Calculations on Y3Sb2Se (#164) with r²SCAN yield a lattice constant a of 4.297 Å, a lattice parameter c of 10.47 Å, a density of 5.845 g/cm^3 and an avg. NN distance rNN of 3.018 Å.
With PBEsol, we obtain for Fe8Co2SnSi (I4/mmm) an incompressibility of 214 GPa.
With PBEsol, we obtain for IrB (#187) a density of states within about 0.2 eV of the Fermi energy of 0.403 states/eV per atom and a Fermi-surface average of vF of 4.432 10⁵ m/s.
With PBE0-1/3, we obtain for Ta3NbNi4Ga4 (#215) (remark: doubtful: it includes the strain energy of another functional's geometry) a ΔH_mix relative to TaNiGa (F-43m) and NbNiGa (F-43m) of -0.235 meV per atom.
Calculations on YPdP (P63/mmc) (+3% biaxial strain in the (0001) plane) with vdW-DF2 (remark: doubtful) yield a density of states within about 0.2 eV of the Fermi energy of 0.291 states/eV per atom.
With r²SCAN, we obtain for H4SnNBr3 (R3) a lowest optical phonon frequency at Γ (imaginary shown as negative) of 38.14 cm-1.
With LDA, we obtain for MgAg3 (#194) (remark: doubtful: it includes the strain energy of another functional's geometry) an E_f of -0.16 eV/atom.
With PET-MAD-S 1.6+D3(BJ) (machine-learned potential), we obtain for BSiPN4 (R3) a G_VRH of 92.04 GPa, a polycrystalline Young's modulus (Hill) of 241.1 GPa, an elastic tensor component C11 of 450.5 GPa, an elastic tensor component C12 of 115.1 GPa, an elastic tensor component C13 of 105.8 GPa and an elastic tensor component C33 of 360.9 GPa.
Calculations on Ru2AlGe (#123) with PBEsol yield a speed of sound (shear waves, polycrystal) of 3.425 km/s and a Debye temperature (elastic) of 481.6 K.
Calculations on Mg3BN3 (P63/mmc) (+1.5% uniaxial strain along [1-100]) with PBEsol yield a calculated energy band gap of 1.20 eV.
With PET-OMAD-S (machine-learned potential), we obtain for Co2N (#58) (+2.4% biaxial strain in the (001) plane, other dimensions held) an elastic strain energy of 18.80 meV per atom and a mean in-plane stress σ∥ (positive = tensile) of 13.51 GPa.
Calculations on CaMgTl2Cl6 (#148) with r²SCAN yield a direction-averaged optical dielectric constant of 3.323, a static refractive index n(0) averaged over directions of 1.823 and a birefringence Δn (ne − no) of -0.022.
Calculations on Nb2Rh (I4/mcm) with PET-OMat-S (machine-learned potential) yield an incompressibility of 193 GPa.
Calculations on Mg2In (#71) with optPBE-vdW yield a density of states within about 0.2 eV of the Fermi energy of 0.365 states/eV per atom and a Fermi-surface average of vF of 10.66 10⁵ m/s.
With PET-OMat-S (machine-learned potential), we obtain for Ti2MoZr6N3 (#12) a speed of sound (shear waves, polycrystal) of 2.940 km/s and a Debye temperature (elastic) of 382.2 K.
With rVV10, we obtain for Si2S3 (#166) (remark: doubtful: it relaxed to a cell whose proportions differ from the given one's by over 8%) a density of states within about 0.2 eV of the Fermi energy of 0.243 states/eV per atom.
Calculations on BeSnSb2 (I-42d) with PET-OMAD-S (machine-learned potential) yield a G_VRH of 25.56 GPa, a polycrystalline Young's modulus (Hill) of 65.56 GPa, an elastic tensor component C11 of 74.48 GPa, an elastic tensor component C12 of 39.23 GPa, an elastic tensor component C13 of 38.85 GPa and an elastic tensor component C33 of 69.71 GPa.
Calculations on α-Ti (#194) (+1% biaxial strain in the (10-10) plane) with PBEsol+DMFT yield a largest long-lived d-shell local moment in the paramagnetic state of 0.140 μ_B, a largest unscreened (instantaneous) d-shell local moment of 1.678 μ_B and a quasiparticle mass renormalisation of 1.208.
Calculations on zircon ScVO4 with r²SCAN yield a G_VRH of 52.00 GPa, a polycrystalline Young's modulus (Hill) of 141.1 GPa, an elastic tensor component C11 of 279.1 GPa, an elastic tensor component C12 of 83.74 GPa, an elastic tensor component C13 of 109.7 GPa and an elastic tensor component C33 of 316.5 GPa.
Calculations on Y2ScAl6 (P6/mmm) (on the lattice of Y2ScGa6) with optB88-vdW (remark: doubtful) yield a density of states within about 0.2 eV of the Fermi energy of 0.574 states/eV per atom.
With PBEsol, we obtain for Sr3PbSe4 (#123) (+1% biaxial strain in the (001) plane, other dimensions held) a lowest optical phonon frequency at Γ (imaginary shown as negative) of 27.76 cm-1.
With r²SCAN, we obtain for K2PtSeS (C2/c) a density of 4.968 g/cm^3, an avg. NN distance rNN of 2.751 Å, a lattice constant a of 10.27 Å, a b lattice parameter of 7.277 Å, a lattice parameter c of 7.377 Å and a lattice angle β of the conventional cell of 111.3 degrees.
Experimentally, GeS2 (amorphous, glass) has an optical gap of 3.2 eV (approximate). With PBEsol, we obtain for GeS2 (#122) a calculated energy band gap of 2.37 eV.
With LDA, we obtain for Sc2TiPtN (#123) (remark: doubtful: it includes the strain energy of another functional's geometry) an E_f of -1.49 eV/atom.
Calculations on TlAuI2 (#12) with PBEsol yield an average volume per atom of 39.0 Å³/atom.
With PBEsol, we obtain for MgBe7S5Se3 (#156) a directionally averaged hole effective mass (harmonic mean) of 0.574 m_0, a G_VRH of 46.14 GPa, a polycrystalline Young's modulus (Hill) of 116.8 GPa, an elastic tensor component C11 of 153.8 GPa and an elastic tensor component C12 of 50.61 GPa.
With r²SCAN, we obtain for Tl2TaSI5 (#107) an average volume per atom of 38.4 Å³/atom.
Calculations on CsRbTe (#216) with PBEsol yield an E_f of -1.01 eV/atom.
Calculations on ZnLaNi2As2 (#164) with r²SCAN yield an E_f of -0.73 eV/atom.
Calculations on Y3As2Se (C2/m) with HSE12s yield a density of states within about 0.4 eV of the Fermi energy of 0.247 states/eV per atom.
Experimentally, V2O5 (Pmmn) has a smallest direct gap of 2.3 eV (powder, diffuse reflectance). With PBE0, we obtain for α-V2O5 (Pmmn) a calculated lowest direct bandgap of 4.507 eV.
Calculations on CaZrP2 (R-3m) with PBEsol yield an average volume per atom of 20.4 Å³/atom.